Computed values

formula & symmetry & case & functional & computed bandgap [eV] & experiment \\
\hline
ordered Ba$_{1.5}$Sr$_{0.5}$GeO$_{4}$ & Amm2, No. 38 & +4.5% [100]/[010] shear strain & BEEF-vdW & 2.24 & - \\
Sc$_{2}$Hf$_{2}$Pd$_{9}$Pt$_{3}$ & Cm, No. 8 & - & DFT-PBEsol & 0.00 & - \\
In4ZrTe4 & P-1 & -1% uniaxial strain along [001] & DFT (LDA) & 0.00 & - \\
MnCo$_{2}$B$_{4}$ & Immm, No. 71 & 90° spiral spin structure & DFT-HSE06 & 0.00 & - \\
chalcopyrite AgInSe2 & I-42d & - & PBE0 & 1.57 & band gap 1.2 eV (chalcopyrite, direct) \\
SiSb$_{2}$Te$_{4}$ & R3m, No. 160 & R3m configuration, 10% heteroatomic pairs & rev-vdW-DF2 & 0.00 & - \\
PuGa$_{2}$ & P6/mmm, No. 191 & - & rMS-RPBEl & 0.00 & - \\
Hf$_{4}$AuAsO$_{2}$ & P$\bar{6}$m2, No. 187 & - & DFT-PBEsol & 0.00 & - \\
MgCdZn$_{4}$O$_{6}$ & P3, No. 143 & - & evGW@r²SCAN & 3.29 & - \\
Cu$_{2}$ZnSiS$_{2}$Se$_{2}$ & Fmm2, No. 42 & external pressure of 8 GPa & evGW0@r²SCAN & 2.18 & - \\
oxygen & C2/m, No. 12 & external pressure of 4.5 GPa & RS-DDH & 1.90 & - \\
potassium acid fluoride & R$\bar{3}$m, No. 166 & - & LC-ωPBE & 14.22 & - \\
LaYScAlO$_{6}$ & R3, No. 146 & uniaxial strain ∥ [11$\bar{2}$0]: -1.5%, transverse dimensions constant & DFT-r2SCAN & 4.88 & - \\
zinc pyroarsenate & P$\bar{1}$, No. 2 & - & DFT-PBEsol & 1.89 & - \\
Ag$_{4}$TeO$_{5}$ & I4/m, No. 87 & - & DFT-HSE06 & 0.87 & - \\
Hg3Mg2SeSTe3 & C2221 & in the unit cell of Mg2Cd3SeSTe3 & TASK & 1.14 & - \\
Al2InScO6 & Cm & in the unit cell of InGaAl2O6 & DFT (LDA) & 2.92 & - \\
Nb$_{3}$Al$_{2}$Mo$_{4}$ & P$\bar{3}$m1, No. 164 & - & TASK & 0.00 & - \\
fcc argon & Fm$\bar{3}$m, No. 225 & +1.6% equibiaxial strain in (111) & HSE06+D3 & 10.16 & unstrained Ar (Fm-3m): band gap 14.2 eV (exciton series limit in absorption and reflection) \\
Rb$_{3}$VCO$_{8}$ & Cm, No. 8 & - & DFT (LDA) & 2.27 & - \\
Fe$_{7}$Ni & Pmmm, No. 47 & -0.75% equibiaxial strain in (001) & DFT-HSE06 & 0.00 & - \\
niobium trisulphide-I & - & - & HSE06+D3 & 1.17 & band gap 1.0 eV (photoconduction edge) \\
ScPd$_{2}$ & Fd$\bar{3}$m, No. 227 & - & DFT-HSE06 & 0.00 & - \\
Cd$_{3}$SeTe$_{2}$ & I4/mmm, No. 139 & external pressure of 3 GPa & r²SCAN+rVV10 & 0.00 & - \\